r2SCAN+rVV10 run on B8 magnesium telluride finished: electron density-of-states effective mass = 0.48 m_0, electron effective mass in the lightest direction = 0.24 m_0, m*e along the heaviest axis = 0.34 m_0, interband spacing to the next-higher band at the electron band edge = 5.00 eV, density of states effective mass of holes mdh = 0.95 m_0, hole effective mass in the lightest direction = 0.23 m_0
r2SCAN run on MgZn₂N₂ (P-3m1) finished: electron density-of-states effective mass = 0.11 m_0, electron effective mass in the lightest direction = 0.11 m_0, m*e along the heaviest axis = 0.12 m_0, interband spacing to the next-higher band at the electron band edge = 3.11 eV, density of states effective mass of holes mdh = 2.01 m_0, hole effective mass in the lightest direction = 0.84 m_0
r2SCAN run on Ba2AuO3 (C2/m) finished: electron density-of-states effective mass = 0.97 m_0, electron effective mass in the lightest direction = 0.36 m_0, m*e along the heaviest axis = 1.47 m_0, interband spacing to the next-higher band at the electron band edge = 0.61 eV, density of states effective mass of holes mdh = 3.51 m_0, hole effective mass in the lightest direction = 0.17 m_0
r2SCAN+rVV10 run on Cs₂AuScI₆ (Fm-3m) finished: electron density-of-states effective mass = 0.75 m_0, electron effective mass in the lightest direction = 0.40 m_0, m*e along the heaviest axis = 0.40 m_0, interband spacing to the next-higher band at the electron band edge = 0.77 eV, density of states effective mass of holes mdh = 4.86 m_0, hole effective mass in the lightest direction = 0.60 m_0
r2SCAN+rVV10 run on Ba2MnCd3Sb4 (P3m1) finished: electron density-of-states effective mass = 0.34 m_0, electron effective mass in the lightest direction = 0.09 m_0, interband spacing to the next-higher band at the electron band edge = 0.35 eV, density of states effective mass of holes mdh = 0.38 m_0, hole effective mass in the lightest direction = 0.22 m_0, highest hole effective mass in any crystal direction = 0.61 m_0
r2SCAN+rVV10 run on InGaHfS₅ (P-3m1) finished: electron density-of-states effective mass = 0.39 m_0, electron effective mass in the lightest direction = 0.22 m_0, m*e along the heaviest axis = 11.32 m_0, interband spacing to the next-higher band at the electron band edge = 0.32 eV, density of states effective mass of holes mdh = 5.21 m_0, hole effective mass in the lightest direction = 1.71 m_0
r2SCAN+rVV10 run on NaCaYSe₃ (Imm2) finished: electron density-of-states effective mass = 0.57 m_0, electron effective mass in the lightest direction = 0.27 m_0, m*e along the heaviest axis = 1.66 m_0, interband spacing to the next-higher band at the electron band edge = 1.46 eV, density of states effective mass of holes mdh = 0.72 m_0, hole effective mass in the lightest direction = 0.38 m_0
r2SCAN+rVV10 run on Sr₃SnS₄ (Pm-3m) finished: electron density-of-states effective mass = 0.77 m_0, electron effective mass in the lightest direction = 0.24 m_0, m*e along the heaviest axis = 0.24 m_0, interband spacing to the next-higher band at the electron band edge = 0.00 eV, density of states effective mass of holes mdh = 0.07 m_0, hole effective mass in the lightest direction = 0.08 m_0
r2SCAN+rVV10 run on CoScTe (F-43m) finished: electron density-of-states effective mass = 5.33 m_0, electron effective mass in the lightest direction = 1.05 m_0, m*e along the heaviest axis = 1.05 m_0, interband spacing to the next-higher band at the electron band edge = 1.32 eV, density of states effective mass of holes mdh = 2.09 m_0, hole effective mass in the lightest direction = 0.56 m_0
r2SCAN+rVV10 run on CaBi₂Br₂ (R-3m) finished: electron density-of-states effective mass = 0.11 m_0, electron effective mass in the lightest direction = 0.06 m_0, m*e along the heaviest axis = 0.40 m_0, interband spacing to the next-higher band at the electron band edge = 1.62 eV, density of states effective mass of holes mdh = 1.46 m_0, hole effective mass in the lightest direction = 0.25 m_0
r2SCAN run on PbInBr₃ (Cmcm) finished: electron density-of-states effective mass = 0.64 m_0, electron effective mass in the lightest direction = 0.253 m_0, m*e along the heaviest axis = 1.798 m_0, interband spacing to the next-higher band at the electron band edge = 0.43 eV, density of states effective mass of holes mdh = 2.562 m_0, hole effective mass in the lightest direction = 0.743 m_0
r2SCAN+rVV10 run on TiGeTe4 (Cmc21) finished: electron density-of-states effective mass = 1.11 m_0, electron effective mass in the lightest direction = 0.37 m_0, m*e along the heaviest axis = 1.03 m_0, interband spacing to the next-higher band at the electron band edge = 0.00 eV, density of states effective mass of holes mdh = 0.67 m_0, hole effective mass in the lightest direction = 0.39 m_0
r2SCAN run on Li₂SiO₃ (lithium metasilicate) (Cmc2₁) finished: electron density-of-states effective mass = 0.56 m_0, electron effective mass in the lightest direction = 0.52 m_0, m*e along the heaviest axis = 0.63 m_0, interband spacing to the next-higher band at the electron band edge = 3.50 eV, density of states effective mass of holes mdh = 4.79 m_0, hole effective mass in the lightest direction = 2.18 m_0
r2SCAN+rVV10 run on RbAu (rubidium auride) (Cmcm) finished: electron density-of-states effective mass = 0.45 m_0, electron effective mass in the lightest direction = 0.13 m_0, m*e along the heaviest axis = 0.34 m_0, interband spacing to the next-higher band at the electron band edge = 1.92 eV, density of states effective mass of holes mdh = 0.53 m_0, hole effective mass in the lightest direction = 0.15 m_0
r2SCAN+D4 run on NbSCl (R3m) finished: electron density-of-states effective mass = 3.32 m_0, minimum CB to CB+1 separation ΔE_min around the CBM = 0.33 eV, electron effective mass in the lightest direction = 0.74 m_0, m*e along the heaviest axis = 1.23 m_0, interband spacing to the next-higher band at the electron band edge = 0.74 eV, density of states effective mass of holes mdh = 0.97 m_0
r2SCAN+rVV10 run on β-bismuth monoiodide (C2/m) finished: electron density-of-states effective mass = 0.38 m_0, electron effective mass in the lightest direction = 0.11 m_0, m*e along the heaviest axis = 2.27 m_0, interband spacing to the next-higher band at the electron band edge = 0.63 eV, density of states effective mass of holes mdh = 1.53 m_0, hole effective mass in the lightest direction = 0.52 m_0 [measured: electron mass 0.15 m_e (2.6e+18 carriers per cm³, in the basal plane, Shubnikov-de Haas cyclotron mass)]
r2SCAN run on SrFeAsH (P4/nmm) finished: electron density-of-states effective mass = 0.78 m_0, electron effective mass in the lightest direction = 0.36 m_0, m*e along the heaviest axis = 1.01 m_0, interband spacing to the next-higher band at the electron band edge = 0.32 eV, density of states effective mass of holes mdh = 1.92 m_0, hole effective mass in the lightest direction = 0.61 m_0
r2SCAN run on Pb₂InTaO₆ (lead indium tantalate) (R3) finished: electron density-of-states effective mass = 0.83 m_0, electron effective mass in the lightest direction = 0.37 m_0, m*e along the heaviest axis = 0.41 m_0, interband spacing to the next-higher band at the electron band edge = 1.21 eV, density of states effective mass of holes mdh = 4.96 m_0, hole effective mass in the lightest direction = 1.33 m_0
r2SCAN+rVV10 run on β-zirconium nitride iodide finished: electron density-of-states effective mass = 2.77 m_0, electron effective mass in the lightest direction = 0.57 m_0, interband spacing to the next-higher band at the electron band edge = 1.28 eV, density of states effective mass of holes mdh = 1.57 m_0, hole effective mass in the lightest direction = 0.52 m_0, highest hole effective mass in any crystal direction = 3.11 m_0
r2SCAN+rVV10 run on CsYCdSe3 (Cmcm) finished: electron density-of-states effective mass = 0.92 m_0, electron effective mass in the lightest direction = 0.30 m_0, m*e along the heaviest axis = 1.25 m_0, interband spacing to the next-higher band at the electron band edge = 0.35 eV, density of states effective mass of holes mdh = 1.19 m_0, hole effective mass in the lightest direction = 0.37 m_0
r2SCAN run on Tl₂SnP₂S₆ (P-3) finished: electron density-of-states effective mass = 0.45 m_0, electron effective mass in the lightest direction = 0.38 m_0, m*e along the heaviest axis = 0.51 m_0, interband spacing to the next-higher band at the electron band edge = 1.61 eV, density of states effective mass of holes mdh = 2.45 m_0, hole effective mass in the lightest direction = 0.39 m_0
r2SCAN+rVV10 run on Pb₃SnSe₃I₂ (R3m) finished: electron density-of-states effective mass = 0.33 m_0, electron effective mass in the lightest direction = 0.30 m_0, m*e along the heaviest axis = 0.58 m_0, interband spacing to the next-higher band at the electron band edge = 0.90 eV, density of states effective mass of holes mdh = 0.24 m_0, hole effective mass in the lightest direction = 0.20 m_0
r2SCAN run on CuI (P4/nmm) finished: electron density-of-states effective mass = 0.24 m_0, electron effective mass in the lightest direction = 0.24 m_0, m*e along the heaviest axis = 0.25 m_0, interband spacing to the next-higher band at the electron band edge = 1.49 eV, density of states effective mass of holes mdh = 1.89 m_0, hole effective mass in the lightest direction = 0.66 m_0 [measured: CuI (F-43m): electron mass 0.33 m_e, hole mass 1.4 m_e (from emission band temperature shift, exciton-electron collision emission)]
r2SCAN+rVV10 run on VOBrCl (C2) finished: electron density-of-states effective mass = 7.30 m_0, electron effective mass in the lightest direction = 0.73 m_0, interband spacing to the next-higher band at the electron band edge = 0.02 eV, density of states effective mass of holes mdh = 19.19 m_0, hole effective mass in the lightest direction = 9.17 m_0, energy separation between the highest and second-highest valence bands at the VBM k-point = 0.16 eV